Computed values

## (100) tetragonal InAl₂As₃ surface [I-4m2], 6.2 Å film
PET-OMat-S (machine-learned potential) results
surface energy: 0.64 J m-2

## cubic ordered K₀.₅Na₀.₅ [Pm-3m]
PET-OMAD-S (machine-learned potential) results
volume per atom: 52.4 A^3/atom

## In2Ga3AlAs6 [C2]
GGA-PBE results
unit-cell parameter a: 5.904 Å
lattice constant b: 17.61 Å
lattice parameter c: 5.889 Å
calculated density: 4.965 g cm⁻³
average nearest-neighbor distance: 2.522 Å
angle between the a and c axes of the conventional cell: 90.01 degrees

## cadmium diarsenate (Cd₂As₂O₇), (110) film, about 11 Å thick, with S for the outermost O
GGA-PBEsol results
electron affinity: 4.96 eV

## tetragonal Ni₄FePt₃ [I4/mmm]
MACE-MPA-0 (machine-learned potential) results
volume per atom: 13.1 A^3/atom

## monoclinic ordered BaI₁.₇₅Cl₀.₂₅ [Pm]
LDA results
mean interatomic distance between chlorine and its 12 nearest neighbouring atoms: 3.685 Å
mean interatomic distance between iodine and its 12 nearest neighbouring atoms: 3.837 Å

## (010) orthorhombic Mo₃Al surface [Immm], 4.4 Å film
r²SCAN results
density of electronic states g(E) within roughly 0.2 eV on either side of the Fermi level: 1.044 states/eV per atom

## Rb2Hf2O5 [P4/mmm], Ba substituting for Rb (20-fold site), 1 in 8
GGA-PBE results
remark: doubtful
net spin magnetic moment per cell: 0.184 Bohr magnetons
largest local magnetic moment (spin contribution): 0.008 Bohr magnetons

## Ga3Te2Se, sheet
HSE06@PBE results
remark: doubtful
VBM depth below vacuum: 5.55 eV

## anatase-type ZrO2 [I41/amd], (110) surface, 4.2 Å film
HSE06@PBE results
electron affinity: 1.79 eV
experiment: ZrO2 (phase not stated): electron affinity = 2.5 eV

## tetragonal NbWMoSi₆ [I4mm], point defect V_Si[0] (next to 4 Mo, 5 Si and 1 W), 36-atom cell, from the pure elements
rSCAN results
remark: doubtful: it includes the strain energy of another functional's geometry
ΔEf: 3.10 eV

## cubic strontium titanium trioxide [Pm-3m], point defect S_O, 1 in 24
GGA-PBEsol results
doped-site bond distance d_avg, averaged over the 2 nearest neighbours: 2.215 Å
relative change in volume per atom: 3.403 %

## monoclinic cobalt monoaluminide (CoAl) [C2/m], (001)-oriented surface, 11.6 Å film
r²SCAN results
remark: doubtful: it includes the strain energy of another functional's geometry
surface energy: 2.01 J m-2

## trigonal CdNiS₂ [P3m1], point defect Ga_Cd, 11.1% Ga
GGA-PBE results
unit-cell parameter a: 3.861 Å
lattice parameter c: 6.384 Å
doped-site bond distance d_avg, averaged over the 4 nearest neighbours: 2.311 Å
relative change in volume per atom: -1.400 %

## (11-20) WZ indium monoarsenide surface, 8.5 Å film
GGA-PBE results
electron affinity: 3.70 eV
experiment: InAs (phase not stated): electron affinity = 4.9 eV (vacuum-cleaved surface)

## (100) matlockite-type BaFCl surface [P4/nmm], 6.6 Å film
GGA-PBE results
VBM depth below vacuum: 6.00 eV

## monoclinic GST225 (Ge₂Sb₂Te₅) [Cm], (010)-oriented surface, 6.1 Å film
HSE06 results
calculated Eg (direct): 0.990 eV
experiment: bulk Ge2Sb2Te5 (alloy, P-3m1): optical gap = 0.5 eV (optical absorption edge)

## SnGe2Si5 [R3m]
GGA-PBE results
unit-cell parameter a: 4.023 Å
lattice parameter c: 39.47 Å

## monoclinic Ge₂SiN₄ [Cc]
SevenNet-0 (machine-learned potential) results
volume per atom: 10.9 A^3/atom

## rock-salt titanium(IV) carbide
revPBE results
calculated electronic band gap: 0.00 eV

## tetragonal CoPd₂Ni₂ [I4mm]
PET-OMat-S (machine-learned potential) results
compression modulus: 176 GPa

## monoclinic ordered Sc₀.₅In₀.₅N [C2/m]
GGA-PBEsol results
enthalpy of formation: -0.93 eV per atom

## ferroelectric lithium metaniobate [R3c]
HSE06@PBE results
calculated electronic band gap: 5.46 eV
experiment: band gap = 4.0 eV (approximate)

## matlockite-type bismuth(III) oxybromide, point defect V_Br[0], 24-atom cell, from the pure elements
rSCAN results
remark: doubtful: it includes the strain energy of another functional's geometry
ΔEf: 3.19 eV

## HfZrCN [R3m], B substituting for N (next to 6 Hf), 1 in 8
GGA-PBEsol results
substitution energy E_sub: 2.50 eV

## orthorhombic Sc₄AlInN₆ [Cmmm], point defect Al_Sc[0] (site 1 of 2), 24-atom cell, from the pure elements
GGA-PBE results
ΔEf: 1.97 eV

## Sn3SeTe2 [C2/m], (010) surface, 13.1 Å film
HSE06 results
VBM depth below vacuum: 4.70 eV

## monoclinic TaSnSe₄ [C2/m], sheet, 1 layer
r2SCAN+rVV10 results
calculated electronic band gap: 0.00 eV

## CoNiSi2 [P21], neutral Si vacancy (next to 4 Co, 3 Ni and 6 Si), 32-atom cell
GGA-PBE results
average outward movement of the atoms coordinating the defect site: -0.013 Å
largest displacement magnitude among host-lattice atoms: 0.134 Å

## CuPt-type GaAs₀.₅Sb₀.₅
PW91 results
density of electronic states g(E) within roughly 0.4 eV on either side of the Fermi level: 0.046 states/eV per atom

## HfO2 [P42/nmc], (100) surface, 5.4 Å film
rev-vdW-DF2 results
remark: doubtful: it includes the strain energy of another functional's geometry
surface energy: 2.04 J m-2

## (100) tetragonal AuPS₄ surface [I-4], 6.6 Å film
GGA-PBEsol results
electron affinity: 4.97 eV